formula	symmetry	case	theory	remark	ΔHf [eV/atom]	experiment
niobium titanium nitride Nb2TiN3	I4/mmm, No. 139	-	SevenNet-0 (machine-learned potential)	-	-1.22	-
cubic SrHfO3	Pm-3m	-	PBEsol	-	-3.45	SrHfO3 (Pnma): formation enthalpy = -426.26 kcal/mol (298 K)
hafnium titanium nitride HfTi6N7	C2/m, No. 12	-	SevenNet-0 (machine-learned potential)	-	-1.79	-
lanthanum iron aluminum oxide LaFeAl2O6	Fm-3m, No. 225	-	PBE	not the ground state; doubtful: it includes the strain energy of another functional's geometry	-2.34	-
tungsten vanadium selenide W3VSe8	P3m1, No. 156	-	PBE+D3(BJ)	-	-0.58	-
PbRb2PBr	Cmmm, No. 65	-	PET-OMAD-S (machine-learned potential)	-	-0.55	-
Pb2ZrTiO6	P4mm	-	r2SCAN	doubtful: it includes the strain energy of another functional's geometry	-2.67	-
CrHfCN	R3m, No. 160	-	PBE	-	-0.73	-
calcium tin zirconium oxide CaSnZr2O6	P4/mmm, No. 123	-	PBE	-	-2.71	-
CsNaGe2Br6	Pm	-	PET-OMAD-S (machine-learned potential)	-	-1.11	-
HgInB2C2	P-3m1, No. 164	-	rVV10	-	0.40	-
ZrSi3Ge4	Cm, No. 8	-	r2SCAN	-	0.00	-
Hf2AgIn intermetallic	P4mm, No. 99	-	PET-OMat-S (machine-learned potential)	-	-0.12	-
Mg3ZnO4	Cmmm	-	PBE	-	-2.34	-
Zr2AgNi	P4/mmm	-	PET-OMat-S (machine-learned potential)	-	-0.19	-
tungsten zirconium carbide WZr4C5	R-3m, No. 166	-	PBEsol	-	-0.75	-
scandium lutetium nitride Sc3LuN	Pm-3m, No. 221	-	PBEsol	-	-0.63	-
hafnium tantalum niobium nitride HfTaNb2N4	P-6m2, No. 187	P-6m2 order with 20% unlike pairs	PBE	-	-1.21	-
NaBiHfTiO6	F-43m	-	r2SCAN	-	-2.68	-
hafnium tantalum silicide HfTaSi4	F222, No. 22	-	r2SCAN	doubtful: it includes the strain energy of another functional's geometry	-0.45	-
Al3In3As2Sb4	P3m1, No. 156	-	PBEsol	-	-0.14	-
tungsten titanium zirconium nitride WTi2ZrN4	P2/m, No. 10	-	PET-OMat-S (machine-learned potential)	-	-1.31	-
Ti3InN	Pm-3m	-	PBEsol	-	-1.00	-
HfNb5Ti4Si6	Amm2	-	SevenNet-l3i5 (machine-learned potential)	-	-0.76	-
MoTiSi2	P-6m2	-	SCAN	-	-0.34	-
TiCu	P-6m2	-	SevenNet-l3i5 (machine-learned potential)	-	0.15	TiCu (P4/nmm): formation enthalpy = -22.25 kJ/mol (calorimetry)
TiAl	P-6m2	-	PBE	-	-0.26	TiAl (P4/mmm): formation enthalpy = -80.2 kJ/mol
titanium niobium tungsten carbide TiNb3WC5	R3m, No. 160	-	r2SCAN	doubtful: it includes the strain energy of another functional's geometry	-0.60	-
AsTaO4	Cmmm, No. 65	started as P-1	PBE	-	-1.96	-
CoRhNiAl3	P4mm	-	BLYP	doubtful: it includes the strain energy of another functional's geometry	-0.70	-
Tl12NFBr8	P4/m	-	PW91	doubtful: it includes the strain energy of another functional's geometry	-0.74	-
zinc tin arsenide ZnSnAs2	P-4m2, No. 115	-	PBEsol	doubtful: it includes the strain energy of another functional's geometry	-0.14	ZnSnAs2 (I-42d): formation enthalpy = -58.6 kJ/mol